MACE-MPA-0 (machine-learned potential) gives C1 Mo3 N5 Nb3 (space group P3m1) (remark: doubtful: it relaxed to a cell whose proportions differ from the given one's by over 8%) a lowest optical phonon at the zone centre (negative if imaginary) of -128.4 cm⁻¹. In the lab, Sn (I41/amd) at ambient pressure shows a volume of 27.05 Å³/atom (diffraction). DFT-PBEsol predicts that beta-elemental tin (space group I41/amd) (P = 1 GPa) has a volume of 26.3 Å³ per atom. PET-OMat-S (machine-learned potential) gives ordered ZnS0.8Se0.2 (space group R3m) a shear modulus (Hill average) of 32.53 GPa, a Young's modulus (Hill average) of 83.91 GPa, an elastic constant C11 of 113.1 GPa, an elastic constant C12 of 48.52 GPa, an elastic constant C13 of 36.64 GPa and an elastic constant C33 of 129.0 GPa. DFT-r2SCAN gives Pb2 Pd1 (space group I4/mcm) (+3% strain along [001], no Poisson relaxation) a mean distance to the nearest neighbour of 3.005 Å, a shortest distance from Pb to its first shell of neighbours of 3.005 Å and a longest distance from Pb to its first shell of neighbours of 3.807 Å. Measurements on BiFeO3 (perovskite) find a saturation moment per atom of 0.01 μB (in a saturating field, 5 K, weak ferromagnetism of canted antiferromagnet, epitaxial film, SQUID magnetometry). DFT-PBE gives rhombohedral BiFeO3 (space group R3c) (+1% biaxial strain in the (0001) plane, other dimensions held) a net moment of 0.00 μB per atom. PBE+D3(BJ) gives ordered SnS1.75Se0.25 (space group Cm) ((100)-plane biaxial strain: -3%) an energy relative to the unstrained cell of 20.12 meV/atom and a mean in-plane stress, positive in tension of -4.866 GPa. In the lab, Ag2O (Pn-3m) shows a = 4.72 Å (cuprite) and a density of 7.14 g/cm³ (cubic, 289.65 K). DFT-PBE gives cubic Ag2O (space group Pn-3m) a lattice constant a of 4.821 Å, a density of 6.870 g/cm³ and a mean distance to the nearest neighbour of 2.087 Å. In the lab, TiO2 (P42/mnm) shows a volume of 10.38 Å³/atom (diffraction). DFT-PBEsol gives titanium(IV) oxide (TiO2) (space group Fd-3m) a volume of 24.2 Å³ per atom.